DFT (r2SCAN) predicts that Na2Bi2O2SSe (Cmm2, orthorhombic) (Cmm2 configuration) has an average volume per atom of 19.2 Å^3/atom. hybrid DFT (HSE06) gives Ti3CrCN (Amm2, orthorhombic) (remark: doubtful: it includes the strain energy of another functional's geometry) a formation enthalpy of -0.82 eV per atom. DFT-PBEsol predicts that Nb2WMoO8 (Cmmm, orthorhombic) (remark: doubtful) has a formation enthalpy of -2.26 eV per atom. HSE06+D3(BJ) gives HfZrSe2Te2 (P-3m1, trigonal) (remark: doubtful: it includes the strain energy of another functional's geometry) a formation enthalpy of -1.24 eV per atom. DFT-PBEsol predicts that Fe4Pt4Ni (I4/mmm, tetragonal) has a density of states within about 0.2 eV of the Fermi energy of 1.051 states/eV per atom, a spin polarisation near the Fermi level of -51.79 % and a maximum local spin moment of 2.865 Bohr magnetons. hybrid DFT (HSE06) gives Au2AgSn4 (R-3m, rhombohedral) a density of states within about 0.2 eV of the Fermi energy of 0.364 states/eV per atom. DFT (r2SCAN) predicts that D019 WIr3 ((11-20) plane strained biaxially by +0.8%) has a cell length c of 4.440 Å, a ρ of 21.50 g/cm³, an average nearest-neighbour interatomic distance of 2.731 Å, a d_min(W–first shell) of 2.733 Å, a longest W–neighbour distance in the first coordination sphere of 2.775 Å and an out-of-plane strain normal to (11-20) of -0.511 %. In the lab, unstrained WIr3 (P63/mmc) shows a = 5.499, c = 4.394 Å (powder, time-of-flight neutron diffraction). PET-MAD-S 1.6 (machine-learned potential) predicts that Mg2BeCd3Te6 (P3m1, trigonal) has a G_VRH of 13.44 GPa, an E_Hill of 36.13 GPa, an elastic stiffness constant C11 of 58.03 GPa, an elastic stiffness constant C12 of 28.43 GPa, an elastic stiffness constant C13 of 25.65 GPa and an elastic stiffness constant C33 of 73.69 GPa. DFT (r2SCAN) predicts that Nb3Co4Ag (P3m1) (remark: doubtful: it includes the strain energy of another functional's geometry) has a formation enthalpy of 0.33 eV per atom. DFT (LDA) gives AlB2-type TaB2 (P6/mmm, hexagonal) a density of states within about 0.4 eV of the Fermi energy of 0.328 states/eV per atom. hybrid DFT (HSE06) predicts that Ge2Cu3ZnO6 (P4mm, tetragonal) (in the Ge2Sn3ZnO6 lattice) (remark: doubtful) has a magnetization M of 0.25 μ_B/atom. DFT (r2SCAN) gives SrRuTeO6 (P312, trigonal) ((0001) plane strained biaxially by -0.75%) a maximum local spin moment of 1.294 Bohr magnetons, an E_strain of 1.469 meV atom⁻¹ and an average in-plane stress (tensile positive) of -2.221 GPa. DFT-PBEsol predicts that Fe6GaSn (P4/mmm, tetragonal) has a formation enthalpy of -0.03 eV per atom. SevenNet-l3i5 (machine-learned potential) gives Hf4ZrSnN8 (Amm2) (+2.4% uniaxial strain along [010], other dimensions held) an E_strain of 10.08 meV atom⁻¹ and a uniaxial stress (tension positive) of 10.74 GPa. hybrid DFT (HSE06) predicts that YSc2In2N5 (C2/m, monoclinic) has a calculated E_g of 2.52 eV. DFT-PBEsol gives Ca4Cu4TeSSe4 (P-1, triclinic) an average volume per atom of 21.7 Å^3/atom. PET-OMat-S (machine-learned potential) predicts that Ga3AlBP5 (R3m) has an average volume per atom of 19.0 Å^3/atom. hybrid DFT (HSE06) predicts that BiAlO3 (Pcca, orthorhombic) has a unit cell dimension a of 5.339 Å, a lattice constant b of 5.035 Å, a cell length c of 9.944 Å, a ρ of 7.056 g/cm³ and an average nearest-neighbour interatomic distance of 1.852 Å. Experimentally, BiAlO3 (perovskite, R3c) has a density of 8.201 g/cm³ (from unit-cell volume). DFT (r2SCAN) predicts that Hf2RhHg3 (P4mm, tetragonal) has a calculated E_g of 0.00 eV. r²SCAN+rVV10 predicts that VPb2 (P6222, hexagonal) (remark: not the ground state) has a formation enthalpy of 0.41 eV per atom. DFT (r2SCAN) predicts that Hf4Ag3AuCu16 (P-43m, cubic) has an average volume per atom of 13.7 Å^3/atom. DFT-PBEsol gives Sr2In6Cd (P-3m1, trigonal) a unit cell dimension a of 6.526 Å, a cell length c of 6.605 Å, a ρ of 6.656 g/cm³ and an average nearest-neighbour interatomic distance of 3.072 Å. hybrid DFT (HSE06) predicts that Cu2Bi (P63/mmc, hexagonal) (in the Cu2In lattice) has a calculated E_g of 0.00 eV. r²SCAN+D3(BJ) gives C6H4Br2O2S (Pc) (+2% biaxial strain in the (001) plane) a reciprocal of the direction-averaged inverse hole effective mass of 5.449 mₑ, an E_strain of 0.501 meV atom⁻¹ and an average in-plane stress (tensile positive) of 0.302 GPa.